DFT results

Crystal & Space group & System & Functional & Result & measured \\
\hline
SnSi$_3$C$_2$Ge$_2$ & Pmm2 & biaxial ε$_∥$ = +2%, (001) plane & DFT-r2SCAN & a 3.203 angstrom; b 7.978 angstrom; cell length c 5.322 angstrom; density 4.545 g/cm3; average nearest-neighbor distance 2.095 angstrom; minimum first-shell coordination distance d$_{min}$ of Ge 2.389 angstrom & - \\
BaSr$_2$MnF$_{10}$ & Cmcm & - & PBE+U & a 10.69 angstrom; b 12.83 angstrom; cell length c 5.993 angstrom & - \\
InFeO$_3$ & R32 & - & DFT-PBE & a 5.341 angstrom; cell length c 14.27 angstrom; density 6.179 g/cm3; average nearest-neighbor distance 2.049 angstrom; minimum first-shell coordination distance d$_{min}$ of Fe 1.990 angstrom; maximum distance from Fe to its first-shell neighbors 2.146 angstrom & - \\
GeAsSe & - & 2D sheet & DFT-PBEsol & a 5.034 angstrom; b 10.18 angstrom; average nearest-neighbor distance 2.398 angstrom; thickness t measured between outermost atomic centres 3.406 angstrom; minimum first-shell coordination distance d$_{min}$ of Se 2.365 angstrom; maximum distance from Se to its first-shell neighbors 2.385 angstrom & - \\
SnSi$_5$C$_6$ & C2 & P = 20 GPa & DFT-r2SCAN & a 9.704 angstrom; b 4.352 angstrom; cell length c 6.145 angstrom; density 4.464 g/cm3; average nearest-neighbor distance 1.854 angstrom; minimum first-shell coordination distance d$_{min}$ of Sn 2.060 angstrom & - \\
In2GaAlO6 & P-6m2 & - & DFT-PBE & a 3.329 angstrom; cell length c 12.12 angstrom; density 6.028 g/cm3; average nearest-neighbor distance 1.985 angstrom & - \\
ScAlN$_2$ & C2/m & biaxial ε$_∥$ = +0.8%, (010) plane & DFT-PBE & a 15.98 angstrom; b 3.042 angstrom; cell length c 5.361 angstrom; density 4.043 g/cm3; average nearest-neighbor distance 2.123 angstrom; minimum first-shell coordination distance d$_{min}$ of N 2.057 angstrom & - \\
HfSiO$_4$ & Fmmm & - & DFT-r2SCAN & a 5.548 angstrom; b 13.48 angstrom; cell length c 14.99 angstrom; density 3.207 g/cm3; average nearest-neighbor distance 1.716 angstrom; minimum first-shell coordination distance d$_{min}$ of Hf 1.904 angstrom & HfSiO4 (zircon type (hafnon), I41/amd): density 6.97 g/cm³ (synthetic) \\
WMoS$_3$Se & P3m1 & - & PBE+D3(BJ) & a 3.182 angstrom; cell length c 12.25 angstrom; density 7.035 g/cm3; average nearest-neighbor distance 2.426 angstrom & - \\
Hf$_4$ZrC$_4$N & R3m & - & DFT-PBE & a 3.284 angstrom; cell length c 40.13 angstrom; density 11.53 g/cm3; average nearest-neighbor distance 2.297 angstrom & - \\
Sr$_2$PbTi$_3$O$_9$ & P4/mmm & biaxial ε$_∥$ = -1%, (001) plane & DFT-r2SCAN & a 3.882 angstrom; cell length c 11.85 angstrom; density 6.228 g/cm3; average nearest-neighbor distance 2.109 angstrom; minimum first-shell coordination distance d$_{min}$ of Ti 1.941 angstrom; maximum distance from Ti to its first-shell neighbors 1.996 angstrom & - \\
Y$_3$Mn$_2$Sb$_3$O$_{14}$ & R$\bar{3}$m & - & PBE+U & a 7.462 angstrom; cell length c 17.49 angstrom & - \\
Pd$_3$Ni$_5$Si$_8$ & Pm & biaxial ε$_∥$ = -1.5%, (010) plane & DFT-PBE & a 7.795 angstrom; b 3.476 angstrom; cell length c 7.824 angstrom; density 6.586 g/cm3; average nearest-neighbor distance 2.323 angstrom; minimum first-shell coordination distance d$_{min}$ of Si 2.265 angstrom & - \\
HfNb2N3 & P-3m1 & - & DFT-r2SCAN & a 3.139 angstrom; cell length c 7.726 angstrom; density 10.24 g/cm3; average nearest-neighbor distance 2.214 angstrom; minimum first-shell coordination distance d$_{min}$ of Nb 2.214 angstrom; maximum distance from Nb to its first-shell neighbors 2.242 angstrom & - \\
B1 LiH & - & biaxial ε$_∥$ = -2.4%, (111) plane & DFT-PBEsol & a 3.920 angstrom; density 0.877 g/cm3; average nearest-neighbor distance 1.960 angstrom; minimum first-shell coordination distance d$_{min}$ of H 1.960 angstrom; maximum distance from H to its first-shell neighbors 1.960 angstrom; ε$_⊥$ (normal to the (111) plane) 0.216 % & unstrained LiH (Fm-3m): a = 4.1 Å; unstrained LiH (cubic, Fm-3m): density 0.78 g/cm³ (298 K) \\
Dy$_2$MnIr$_5$B$_2$ & P4/mbm & - & DFT-PBE & a 9.603 angstrom; cell length c 3.163 angstrom & - \\
cinnabar-type HgSe & P3$_2$21 & - & PBE+D3(BJ) & a 4.288 angstrom; cell length c 9.772 angstrom; density 8.949 g/cm3; average nearest-neighbor distance 2.552 angstrom & HgSe (tiemannite, F-43m): density 8.266 g/cm³ \\
Sr2FeO3Cl & P4/nmm & +1.5% uniaxial strain along [110] & DFT-PBEsol & a 3.904 angstrom; cell length c 14.20 angstrom; density 4.827 g/cm3; average nearest-neighbor distance 2.243 angstrom; minimum first-shell coordination distance d$_{min}$ of Fe 1.898 angstrom; maximum distance from Fe to its first-shell neighbors 1.975 angstrom & unstrained Sr2FeO3Cl (P4/nmm): a = 3.924, c = 14.298 Å (diffraction) \\
HfZr2O6 & P-3m1 & at 2 GPa & DFT-PBE & a 3.602 angstrom; cell length c 8.825 angstrom; density 7.652 g/cm3; average nearest-neighbor distance 2.201 angstrom; minimum first-shell coordination distance d$_{min}$ of Zr 2.207 angstrom; maximum distance from Zr to its first-shell neighbors 2.215 angstrom & - \\
Li$_2$PbNAs & P4/mmm & biaxial ε$_∥$ = +0.5%, (001) plane & DFT-PBE & a 4.187 angstrom; cell length c 4.722 angstrom; density 6.220 g/cm3; average nearest-neighbor distance 2.320 angstrom; minimum first-shell coordination distance d$_{min}$ of Pb 2.361 angstrom; maximum distance from Pb to its first-shell neighbors 2.361 angstrom & - \\
AgTlSe$_2$ & I$\bar{4}$2d & P = 1.5 GPa & DFT-PBEsol & a 6.038 angstrom; cell length c 12.09 angstrom; density 7.087 g/cm3; average nearest-neighbor distance 2.593 angstrom; Tl-site bond length averaged over the 4 nearest neighbours 2.662 angstrom & - \\
MoNbN$_2$ & P$\bar{6}$m2 & - & DFT-PBEsol & a 2.932 angstrom; cell length c 5.445 angstrom; density 8.880 g/cm3; average nearest-neighbor distance 2.165 angstrom; minimum first-shell coordination distance d$_{min}$ of N 2.157 angstrom; maximum distance from N to its first-shell neighbors 2.188 angstrom & - \\
InAlSn2O6 & R3 & -1% biaxial strain in the (0001) plane & DFT-PBEsol & a 5.387 angstrom; cell length c 14.58 angstrom; density 6.463 g/cm3; average nearest-neighbor distance 1.998 angstrom; minimum first-shell coordination distance d$_{min}$ of Sn 2.058 angstrom; maximum distance from Sn to its first-shell neighbors 2.228 angstrom & - \\
Sc$_2$Ta$_2$Al$_3$ & P6/mmm & - & DFT-PBEsol & a 5.230 angstrom; cell length c 5.262 angstrom; density 7.098 g/cm3; average nearest-neighbor distance 2.702 angstrom & - \\